Calculated properties

ordered In0.25Al0.75Sb (#121) / r2SCAN / formation enthalpy -0.26 eV per atom
CuAl2-type Ta2Ni, ε_biax = +2% in the (100) plane, all other strains zero / SevenNet-l3i5 (machine-learned potential) / lowest zone-centre optic mode frequency (negative when imaginary) 76.32 cm-1
Ir4 Ni1 Pd3 Si4 (#121) / LDA (remark: doubtful: it includes the strain energy of another functional's geometry) / formation enthalpy -0.44 eV per atom
Ba1 O6 V2 (#12) / HSE06 / theoretical smallest direct gap 4.623 eV
Ag1 Cd1 Ga1 Hg1 Te4 (#82) / r2SCAN / formation enthalpy -0.36 eV per atom
ordered Ga0.4Al0.6P0.6As0.4 (#160), -0.5% (0001) biaxial strain / PBEsol / mean atomic volume 21.1 A^3/atom
Cr1 Si4 W1 (#22) / SevenNet-l3i5 (machine-learned potential) (remark: doubtful: the cell and its end members may not have kept one structure) / mixing enthalpy with respect to Fddd CrSi2 and Fddd WSi2 42.58 meV atom⁻¹
Be2 F5 Rb1 (#5), sheared by +4.5% between the [001] and [010] axes / r2SCAN / lowest zone-centre optic mode frequency (negative when imaginary) 52.75 cm-1 / direction-averaged optical dielectric constant 1.841 / directionally averaged long-wavelength refractive index 1.357 [experiment: unstrained Be2 F5 Rb1 (phase not stated): refractive index 1.332 (mean index)]
ordered Sc0.5Ga0.5N (#10), ε_biax = +2.4% in the (100) plane, all other strains zero / PBEsol (remark: without LO-TO splitting) / top zone-centre optical mode 657 cm-1
Ba1 Rh1 Zn2 (#166) / r2SCAN+SOC / theoretical energy gap 0.00 eV
inverse Heusler Fe2CoSi (#216), ε_biax = +1.5% in the (001) plane, all other strains zero / HSE06 (remark: doubtful: the run may have ended in a false, metastable or unconverged electronic or spin state) / magnetic moment 1.69 μB/atom [experiment: unstrained Fe2CoSi (F-43m): saturation moment per atom 1.3 μB (polycrystal, 1.8 K, SQUID magnetometry)]
Bi1 Cd2 In1 O6 (#146) / PBE0+SOC / lowest zone-centre optic mode frequency (negative when imaginary) 94.96 cm-1